Simulation summary

Q: What does DFT (r2SCAN) give for T′-lanthanum cuprate?
A: The ΔH_f is -2.93 eV/atom.

Q: What does vdW-DF3-opt1 give for Pt3TcO6 in No. 65?
A: The calculated E_gap is 0.00 eV.

Q: What does DFT (r2SCAN) give for AlGaCdSe2TeS in No. 1?
A: The effective mass of electrons is 0.20 m0.

Q: What does DFT (r2SCAN) give for AlV5 in No. 12?
A: The K_0 is 174 GPa.

Q: What does r2SCAN+D3(BJ) give for Ga7N3As4 in No. 160 (pressurized to 4 GPa)?
A: The DOS within ~0.4 eV of E_F is 0.054 states/eV per atom.

Task: estimate the hybrid DFT (HSE06) result for AlB2-type plutonium diboride in No. 191 ([0001] axis strained uniaxially by +3%) (remark: not the ground state).
Answer: magnetic moment 1.56 μB/atom

Q: What does vdW-DF2 give for NiSr2I in No. 11?
A: The DOS within ~0.2 eV of E_F is 0.553 states/eV per atom.

Q: What does hybrid DFT (HSE06) give for Cd6OTe5 in No. 156?
A: The volume is 32.1 Å^3/atom.

Q: What does DFT (r2SCAN) give for Pt9Pd2Mn in No. 123 (in the unit cell of MnCo2Pt9)?
A: The second-order elastic constant C13 is 243.9 GPa, the second-order elastic constant C33 is 357.2 GPa, the second-order elastic constant C44 is 106.8 GPa, the maximum spin magnetic moment on a single atom is 4.093 Bohr magnetons, the Poisson's ratio (Hill) is 0.367 and the isotropic aggregate V_P is 4.540 km/s.

Q: What does DFT (PBEsol) give for L12 ZrAl3 in Pm-3m?
A: The ΔH_f is -0.48 eV/atom.
Measurements on ZrAl3 (I4/mmm) find a formation enthalpy of -196 kJ/mol (Knudsen effusion).

Q: What does DFT (LDA) give for GeBi2Se2Te2 in No. 166 (pressurized to 4 GPa)?
A: The calculated E_gap is 0.00 eV.

Task: estimate the GLLB-SC result for TeBr3 in No. 8.
Answer: calculated E_gap 3.72 eV

Task: estimate the vdW-DF result for Ga2Ag2Y in No. 139 (pressurized to 5 GPa).
Answer: DOS within ~0.2 eV of E_F 0.515 states/eV per atom

Q: What does DFT (PBEsol) give for PbCoIrMn in No. 216 (in the unit cell of MnIrCoGe)?
A: The second-order elastic constant C12 is 372.2 GPa, the second-order elastic constant C44 is 150.2 GPa, the maximum spin magnetic moment on a single atom is 3.293 Bohr magnetons, the Poisson's ratio (Hill) is 0.403, the isotropic aggregate V_P is 5.470 km/s and the polycrystalline transverse sound velocity is 2.201 km/s.

Task: estimate the MACE-MPA-0 (machine-learned potential) result for Zn2ScAl3O8 in Cm.
Answer: ΔH_f -2.76 eV/atom

Task: estimate the HISS result for PbCa3H2 in No. 63.
Answer: volume 22.4 Å^3/atom
In experiments on PbCa3H2 (Cmcm), the volume is 22.45 Å³/atom (296 K, diffraction).